Computed values

NiGeO$_3$ [R3c] was studied in r2SCAN+U, where its E$_{form}$ equals -1.60 eV atom⁻¹. Within r2SCAN meta-GGA, Pr3PdPt2Al3 [P-62m] is found to have an E$_{form}$ of -0.98 eV atom⁻¹. Within r2SCAN+rVV10, La$_3$AsS$_6$ [Cmc2$_1$] is found to have an E$_{form}$ of -1.91 eV atom⁻¹. Experimentally, ZrRu (Pm-3m) has a formation enthalpy of -137 kJ/mol, or -0.712 eV/atom (calorimetry). Within r2SCAN meta-GGA, B2 ZrRu [Pm-3m] is found to have an E$_{form}$ of -0.73 eV atom⁻¹. Within HSE06 hybrid DFT, AgZn$_2$InS$_4$ [I$\bar{4}$] is found to have an E$_{form}$ of -0.75 eV atom⁻¹. Within r2SCANh, CuBe2GaTe4 [I-42m] is found to have an E$_{form}$ of -0.43 eV atom⁻¹. Ni2SbTe [P-6m2] was studied in GGA-PBEsol, where its E$_{form}$ equals -0.26 eV atom⁻¹. As measured, InS (Pnnm) has a formation enthalpy of -33 kcal/mol (298 K). Within r2SCAN+rVV10, InS [P6$_3$/mmc] is found to have an E$_{form}$ of -0.69 eV atom⁻¹. Experimentally, CaFe2O4 (Pnma) has a formation enthalpy of -1476.5 kJ/mol (298 K). Within r2SCAN meta-GGA, harmunite (CaFe$_2$O$_4$) is found to have an E$_{form}$ of -2.15 eV atom⁻¹. Within r2SCAN+rVV10, Bi2Se2S [Pnma] is found to have an E$_{form}$ of -0.43 eV atom⁻¹. Within r2SCAN meta-GGA, Na$_4$Au$_3$Ga [I4/mcm] is found to have an E$_{form}$ of -0.33 eV atom⁻¹. Within r2SCAN+rVV10, ordered Mg$_{0.5}$Cd$_{0.5}$Te$_{0.75}$Se$_{0.25}$ [Cm] is found to have an E$_{form}$ of -0.85 eV atom⁻¹. In the lab, CeSiO4 (I41/amd) shows a formation enthalpy of -1972 kJ/mol, or -3.406 eV/atom (powder, 298 K, oxide melt solution calorimetry). CeSiO$_4$ [I4$_1$/amd] was studied in r2SCAN+rVV10, where its E$_{form}$ equals -3.39 eV atom⁻¹. ordered ZrGe$_{0.5}$Si$_{1.5}$ [C222$_1$] was studied in r2SCAN meta-GGA, where its E$_{form}$ equals -0.52 eV atom⁻¹. Within r2SCAN meta-GGA, ordered Sr$_{0.75}$Ca$_{0.25}$HfO$_3$ [Pm] is found to have an E$_{form}$ of -3.65 eV atom⁻¹. TiMnGa$_2$ [P4/mmm] was studied in r2SCAN meta-GGA, where its E$_{form}$ equals -0.40 eV atom⁻¹.